First-principles data

With MACE-MPA-0 (machine-learned potential), we obtain for hexagonal diamond tin a volume of 35.6 Å³ per atom. Experimentally, Sn (I41/amd) has a volume of 27.05 Å³/atom (diffraction). Calculations on ordered ZnS₀.₅Se₀.₅ in P4̄m2, tetragonal (biaxial ε_∥ = +2.25%, (001) plane) with LAK yield a volume of 22.4 Å³ per atom. With DFT-PBE, we obtain for PdNiGeSi in P2₁/m, monoclinic (biaxial ε_∥ = +4.5%, (001) plane) a volume of 15.0 Å³ per atom. Calculations on ordered Hf₀.₅Zr₀.₅O₂ in P4̄m2, tetragonal (biaxial ε_∥ = +1%, (001) plane) with PET-OMat-S (machine-learned potential) yield a volume of 11.6 Å³ per atom. With DFT-PBEsol, we obtain for Nb₂TiWO₈ in Cm, monoclinic (uniaxially strained by +0.75% along [001]) a volume of 12.5 Å³ per atom. Calculations on CrN in I4/mmm with DFT-PBEsol yield a volume of 8.4 Å³ per atom. Experimentally, CrN (Fm-3m) has a volume of 8.92 Å³/atom (diffraction). Calculations on ordered InP₀.₂As₀.₈ in I4̄, tetragonal (biaxial ε_∥ = +2%, (001) plane) with PBE+D3(BJ) yield a volume of 28.7 Å³ per atom. With AM05, we obtain for Li2CuGe in F-43m a volume of 12.9 Å³ per atom. Calculations on La₂RuAlO₆ in P4/mmm, tetragonal (under 4 GPa pressure) with PET-OMat-S (machine-learned potential) yield a volume of 11.6 Å³ per atom. Calculations on Mo₆CoAg in Pm3̄, cubic (biaxial ε_∥ = -0.8%, (001) plane) with SevenNet-l3i5 (machine-learned potential) yield a volume of 15.2 Å³ per atom. Calculations on GeSi4 in R3m (+1.5% uniaxial strain along [11-20]) with DFT-PBEsol yield a volume of 20.7 Å³ per atom. With DFT-PBEsol, we obtain for MgCd3Zn2Te6 in P3m1 (-1% biaxial strain in the (0001) plane) a volume of 31.6 Å³ per atom. With DFT-PBEsol, we obtain for ZrTi2VSi4 in Pmm2 a volume of 15.0 Å³ per atom. With DFT-PBE, we obtain for Ta₆CN₂ in P312, trigonal (biaxial ε_∥ = -0.8%, (101̄0) plane) a volume of 13.5 Å³ per atom. Calculations on ordered Ga₀.₇₅Al₀.₂₅P in R3m, rhombohedral with PET-OMat-S (machine-learned potential) yield a volume of 20.9 Å³ per atom. Calculations on Pt₅TlPb in P4/mmm, tetragonal with DFT-PBE yield a volume of 18.9 Å³ per atom. Calculations on MnFe2Ni5 in C222 (+1% biaxial strain in the (001) plane) with MEAM (force field) yield a volume of 11.6 Å³ per atom. Calculations on NdGa₃ in Pm3̄m, cubic with PET-OMat-S (machine-learned potential) yield a volume of 21.4 Å³ per atom. With DFT-PBE, we obtain for ordered W₀.₅Mo₀.₅ in Cmme, orthorhombic a volume of 16.0 Å³ per atom. Calculations on GaAlN2 in Pmn21 with DFT-r2SCAN yield a volume of 11.1 Å³ per atom. Calculations on BiNbO₄ (bismuth niobate) in Cmmm, orthorhombic with PET-OMAD-S (machine-learned potential) yield a volume of 14.1 Å³ per atom. In experiments on BiNbO4 (P-1), the volume is 13.55 Å³/atom (diffraction). With SevenNet-0 (machine-learned potential), we obtain for RhNi3Al4 in P4/mmm a volume of 12.4 Å³ per atom. With DFT-PBEsol, we obtain for MgZn2Te3 in P3m1 (-0.8% biaxial strain in the (11-20) plane) a volume of 29.4 Å³ per atom. Calculations on CuSiO₃ (copper metasilicate) in Pmn2₁, orthorhombic (under 2 GPa pressure) with PBE+D3(BJ) yield a volume of 11.5 Å³ per atom. When CuSiO3 (R-3) at ambient pressure is measured, the volume is 15.50 Å³/atom (diffraction). Calculations on wurtzite boron phosphide with DFT-PBEsol yield a volume of 11.5 Å³ per atom. Experimentally, BP (F-43m) has a volume of 11.77 Å³/atom (diffraction). With PET-OMAD-S (machine-learned potential), we obtain for ordered Sn₀.₅Si₀.₅O₂ in C2, monoclinic (under 12 GPa pressure) a volume of 12.0 Å³ per atom. With PET-MAD-S 1.6 (machine-learned potential), we obtain for ordered Cd₀.₅Zn₀.₅O in P4̄m2, tetragonal (uniaxially strained by +0.75% along [100]) a volume of 13.8 Å³ per atom. Calculations on Al₂PN in P4̄m2, tetragonal with LAK yield a volume of 15.0 Å³ per atom. Calculations on Rb2NaBiCl6 in P4/mmm (-1% biaxial strain in the (001) plane) with DFT (LDA) yield a volume of 29.9 Å³ per atom. With DFT-PBEsol, we obtain for pre-perovskite lead titanate (biaxial ε_∥ = +3%, (001) plane) a volume of 15.1 Å³ per atom. Experiment gives unstrained PbTiO3 (I4/m) a volume of 14.65 Å³/atom (293 K, diffraction). With SevenNet-0 (machine-learned potential), we obtain for KP₂ in Fd3̄m, cubic a volume of 19.1 Å³ per atom. With revPBE, we obtain for PbBi₂Te₄ in I4̄m2, tetragonal (under 3 GPa pressure) a volume of 35.5 Å³ per atom.